Calculations on rock salt yttrium arsenide with optB86b-vdW yield an atomic volume of 24.3 Å³ per atom. Measurements on it find a volume of 24.21 Å³/atom (diffraction). With LDA, we obtain for Cu3AgO2 in Cmce, no. 64 ((001) in-plane biaxial strain of -1%) an atomic volume of 13.2 Å³ per atom. Calculations on NiPtCo6Fe6 in P4mm, no. 99 (at a pressure of 4 GPa) with PBE yield an atomic volume of 11.6 Å³ per atom. With MS2, we obtain for zinc-blende SiGe in F-43m an atomic volume of 21.4 Å³ per atom. With PET-OMat-S (machine-learned potential), we obtain for ordered Hf0.5Ti0.5O2 in I41/a, no. 88 an atomic volume of 10.8 Å³ per atom. With PET-OMAD-S (machine-learned potential), we obtain for PbSrCs2Cl6 in P4/mmm, no. 123 an atomic volume of 35.4 Å³ per atom. Calculations on TaNbN2 in P-6 (-0.8% biaxial strain in the (0001) plane) with PBE yield an atomic volume of 11.4 Å³ per atom. With rev-vdW-DF2, we obtain for CdPb2I6 in P3m1, no. 156 an atomic volume of 40.4 Å³ per atom.